With MEAM (force field), we obtain for rhombohedral silver in R-3m a volume of 16.9 Å³ per atom. When Ag (Fm-3m) is measured, the volume is 17.05 Å³/atom (293 K, diffraction). Calculations on tetragonal RuSrBaO4 in I4mm with PET-OMat-S (machine-learned potential) yield a volume of 14.9 Å³ per atom. Calculations on scheelite calcium tungstate with PET-OMat-S+D3(BJ) (machine-learned potential) yield a volume of 13.2 Å³ per atom. Experiment gives it a volume of 13.02 Å³/atom (298 K, diffraction). Calculations on tetragonal calcium titanate perovskite with SevenNet-0 (machine-learned potential) yield a volume of 11.5 Å³ per atom. When it is measured, the volume is 11.76 Å³/atom (298 K, diffraction). With PBE+D3(BJ), we obtain for antifluorite magnesium stannide a volume of 25.5 Å³ per atom. As measured, it has a volume of 25.73 Å³/atom (diffraction). With SevenNet-l3i5 (machine-learned potential), we obtain for orthorhombic CuCoRu2 in Pmmm a volume of 12.6 Å³ per atom. Calculations on cubic Zn8SeS6O in F-43m with LDA yield a volume of 18.1 Å³ per atom. With PBE+D3, we obtain for monoclinic Mg4As2BrCl in P2/m a volume of 22.3 Å³ per atom. With PET-OMat-S (machine-learned potential), we obtain for lautite (CuAsS) in Pnma a volume of 19.7 Å³ per atom. In experiments on it, the volume is 19.35 Å³/atom (298 K, diffraction). With MACE-MPA-0 (machine-learned potential), we obtain for orthorhombic Pd3Fe in Pmmm a volume of 14.8 Å³ per atom. Calculations on zinc-blende SnC in F-43m with LAK yield a volume of 16.6 Å³ per atom. With PBE, we obtain for triclinic Te4Se5 in P1 a volume of 31.6 Å³ per atom.